Computed values

Calculations on Cu2S (space group P43212) (+1% uniaxial deformation along [110]) with PBE0 yield a calculated energy gap of 2.4 eV. Measurements on unstrained Cu2S (chalcocite, orthorhombic) find a band gap of 1.2 eV (direct). Calculations on a two-dimensional structure of InTe with HSE06@PBE yield a calculated energy gap of 2.3 eV. Calculations on LiPSe2 (space group Cc) (ε_biax = +2.4% in the (100) plane, all other strains zero) with HSE06@PBE yield a calculated energy gap of 1.8 eV. With HSE06, we obtain for zinc-blende CdTe (space group F-43m) a calculated energy gap of 1.5 eV. Experiment gives it a band gap of 1.56 eV (bulk). With r²SCAN, we obtain for a sheet of FeCoO4 (+4% biaxial strain in its plane) a calculated energy gap of 0.0 eV. Calculations on a two-dimensional structure of BiSb5Te9 (+1% uniaxial strain along the shortest lattice vector) with HSE06@PBE yield a calculated energy gap of 1.0 eV. Calculations on cubic BaSnO3 (space group Pm-3m) with HSE06@PBE yield a calculated energy gap of 2.1 eV. In the lab, it shows a band gap of 3.0 eV. With LDA, we obtain for Co4InAl (space group P-6m2) a calculated energy gap of 0.0 eV. Calculations on 2H-WTe2 (-3% isotropic strain within the (0001) plane) with PBE0 yield a calculated energy gap of 1.7 eV. When WTe2 (1T', 6-layer polytype) is measured, the band gap is 0.06 eV (quantum spin Hall monolayer on bilayer graphene/6H-SiC, ARPES). With HSE06@PBE, we obtain for AlSb (space group F-43m) (-1% uniaxial deformation along [111]) a calculated energy gap of 1.7 eV. In experiments on unstrained AlSb (sphalerite, F-43m), the band gap is 1.6 eV (298 K). With PBEsol, we obtain for InSc2N3 (space group Cmcm) a calculated energy gap of 1.3 eV. Calculations on CdHgNi4O8 (space group F-43m) with LDA yield a calculated energy gap of 0.0 eV. Calculations on AgLaO2 (space group R-3m) with HSE06@PBE yield a calculated energy gap of 3.1 eV. With HSEsol, we obtain for MgSnN2 (space group R3m) a calculated energy gap of 0.6 eV. In experiments on MgSnN2 (alloy, Fm-3m), the band gap is 2.3 eV. With r²SCAN, we obtain for CuFe2Co2Ni7 (space group P-4m2) (shear strain of +3.38% between the [110] and [001] directions) a calculated energy gap of 0.0 eV. Calculations on Re2RuB2 (space group P4/mbm) with r2SCAN+rVV10 yield a calculated energy gap of 0.0 eV. Calculations on Hf2ZrTiO8 (space group P-4m2) (+1.6% isotropic strain within the (001) plane) with revPBE yield a calculated energy gap of 2.2 eV. Calculations on TiMn2 (space group P63/mmc) (-2% isotropic strain within the (0001) plane) with PBE yield a calculated energy gap of 0.0 eV. With r²SCAN, we obtain for Hf3ZrO8 (space group Amm2) (+1% uniaxial deformation along [001]) a calculated energy gap of 5.0 eV. With LDA (VWN), we obtain for MoVSTe3 (space group P3m1) a calculated energy gap of 0.0 eV. With GW (G0W0 from LDA), we obtain for MgGeO3 (space group P4mm) a calculated energy gap of 3.5 eV. As measured, MgGeO3 (Pbca) has an optical gap of 5.68 eV (polycrystal, 295 K, diffuse reflectance). With WC, we obtain for Ge2Sb2Se5 (space group Cm) (remark: doubtful: the gap is so narrow that the bands may be crossed or inverted) a calculated energy gap of 0.0 eV. Calculations on Ga3P2As (space group P3m1) with GW (G0W0 from PBE) (remark: doubtful: the step to a band edge, which was taken from another method's bands, may not hold here) yield a calculated energy gap of 1.8 eV. With r2SCAN+D3(BJ), we obtain for a two-dimensional structure of GeP a calculated energy gap of 2.0 eV. With vdW-DF, we obtain for beta-tin Si (space group I41/amd) a calculated energy gap of 0.0 eV. In experiments on Si (cubic, Fd-3m), the band gap is 1.11 eV. With rev-vdW-DF2, we obtain for PbSnSSe (space group Amm2) (-2% uniaxial deformation along [100]) a calculated energy gap of 0.6 eV. Calculations on K2ClBr (space group P4/mmm) (pressure: 1.5 GPa) with GW (G0W0 from PBE) yield a calculated energy gap of 7.4 eV. Calculations on WS2 (space group P63/mmc) with GW (G0W0 from PBE) yield a calculated energy gap of 1.3 eV. When it is measured, the band gap is 1.4 eV (layered van der Waals crystal, 300 K, ionic liquid-gated ambipolar transistor transfer curves). With PBEsol0, we obtain for cubic PbTiO3 a calculated energy gap of 3.5 eV. Calculations on nitratine (NaNO3) (-1.2% isotropic strain within the (0001) plane) with HSE06@PBE yield a calculated energy gap of 5.2 eV. Calculations on antifluorite Li2Se with PBEsol+D3 yield a calculated energy gap of 3.1 eV. Calculations on In4Cl3Br (space group P4/mmm) with HSEsol yield a calculated energy gap of 1.3 eV.